Calculated properties

compound; symmetry; case; method; remark; result; expt.
Ga2AsSb; P3m1; neutral missing gallium atom (next to 1 As and 3 Sb), 36-atom supercell; PBE; -; "mean outward NN displacement Δr around the defect -0.360 Å; greatest distance moved by any host atom 0.392 Å"; -
SnSi5N8; R-3m; neutral missing nitrogen atom (next to 4 Si), 28-atom cell, μi = μi(pure element); PBEsol; -; E_f 4.9 eV; -
VOCl; Pmmn; -; PBE+D3(BJ); -; volume per atom 16 Å³/atom; volume 16.44 Å³/atom (diffraction)
cubic AlP; -; (110) slab, thickness t = 7.7 Å; PBE; -; CBM depth below vacuum 4.4 eV; -
simple cubic Ge; Pm-3m; neutral B interstitial, 32-atom cell, from the pure elements; PBE; -; E_f 1.9 eV; -
SiO2; C2221; (110) surface, 4.3 Å film; rev-vdW-DF2; -; valence band maximum below the vacuum level 8.5 eV; SiO2 (amorphous): ionisation energy 9.4 eV
In2Ga2AlSb5; R3m; (11-20) surface, 4.5 Å film; revTPSS; -; valence band maximum below the vacuum level 4.9 eV; -
HfMoN2; Pnnm; (100) surface, 10.1 Å film; LDA; -; workfunction 4.0 eV; -
MnNiTe2; R-3m; (11-20) slab, thickness t = 7.6 Å; PBEsol; -; E_surf 0.7 J/m²; -
rutile-type ZrO2; -; neutral interstitial oxygen, 24-atom supercell; PBEsol; -; "calculated largest spacing between adjacent energy levels near the Fermi level 3.640 eV; calculated occupied-unoccupied gap 3.640 eV"; undoped ZrO2 (phase not stated): band gap 5.6 eV (nominal reported gap)
CuInSe2; R3m; -; LDA; -; density of electronic states g(E) within roughly 0.2 eV on either side of the Fermi level 0.136 states/eV per atom; -
Nb2CN; P3m1; (11-20) slab, thickness t = 8.1 Å; PW91; doubtful: it includes the strain energy of another functional's geometry; E_surf 1.5 J/m²; -
Ga4AlP5; R3m; (11-20) slab, thickness t = 7.6 Å; revPBE; doubtful: it includes the strain energy of another functional's geometry; E_surf 0.7 J/m²; -
B1 CrC; -; niobium dopant on a chromium site, 1 out of 16; PBE; -; substitution energy E_sub -0.7 eV; -
fluorite-type Al2Cu; Fm-3m; (110) slab, thickness t = 6.1 Å; PBEsol; -; workfunction 4.5 eV; -
orthorhombic AgF2; -; two-dimensional structure, 2 monolayers; LDA; -; workfunction 7.2 eV; -
MgZn2Te3; Cm; neutral missing magnesium atom (site 1 of 2), 36-atom cell, μi = μi(pure element); r2SCAN+D3(BJ); doubtful: it includes the strain energy of another functional's geometry; E_f 3.9 eV; -
Se; P3121; arsenic at a substitutional site, 1 out of 27; MACE-MPA-0+D3(BJ) (machine-learned potential); doubtful: it relaxed to a cell whose proportions differ from the given one's by over 8%; substitution energy E_sub 0.3 eV; -
YSc2N3; Immm; (010) surface, 4.7 Å film; PBE; -; "mean nearest-neighbor separation 2.172 Å; vertical distance between the film's topmost and bottommost nuclei 2.567 Å; shortest interatomic contact 2.119 Å"; -
CuCrSe2; R3m; (11-20) slab, thickness t = 5.5 Å; PBEsol; -; "density of electronic states g(E) within roughly 0.2 eV on either side of the Fermi level 0.445 states/eV per atom; spin polarization ratio near the Fermi energy 100 %; maximum local spin moment 2.940 μ_B"; -
IrCoSi2; P21; -; PET-OMat-S (machine-learned potential); -; E_form -0.6 eV/atom; -
LaCu2; P6/mmm; -; SevenNet-0 (machine-learned potential); -; volume per atom 21 Å³/atom; volume 20.76 Å³/atom (diffraction)
Fe7Co5Ni2; Cmmm; -; PBEsol; -; magnetization M 2.1 μB per atom; -
LiIr3; Imm2; (100) slab, thickness t = 8.0 Å; LDA; -; workfunction 4.8 eV; -
TiNbO4; Imm2; N substituting for O (next to 2 Nb and 1 Ti), 12.5% N; AM05; doubtful; density of electronic states g(E) within roughly 0.4 eV on either side of the Fermi level 0.294 states/eV per atom; -
CaY2Te4; P2/m; -; PET-OMat-S (machine-learned potential); -; volume per atom 35 Å³/atom; -
HfTiNi2Sn2; Pmn21; (110) slab, thickness t = 7.6 Å; r2SCAN; -; E_surf 2.2 J/m²; -
In3GaBi4; I-42m; (001) slab, thickness t = 4.9 Å; r2SCAN+D3(BJ); -; workfunction 4.7 eV; -
In4Sb3As; P-43m; neutral missing indium atom, 32-atom cell, μi = μi(pure element); SevenNet-l3i5 (machine-learned potential); -; E_f 1.1 eV; -
HfPtSe3Te; P3m1; phosphorus dopant on a selenium site (site 2 of 3), 8.33% P doping, -1% biaxial strain in the (0001) plane; PBE+D3(BJ); -; density of electronic states g(E) within roughly 0.4 eV on either side of the Fermi level 0.294 states/eV per atom; -
In2GaAlAs4; Pmm2; neutral arsenic-on-indium antisite, 32-atom cell, μi = μi(pure element); LDA; doubtful: it includes the strain energy of another functional's geometry; E_f 1.7 eV; -
MgNiO2; R-3m; (11-20) surface, 4.5 Å film; PBE; -; magnetization M 0.3 μB per atom; -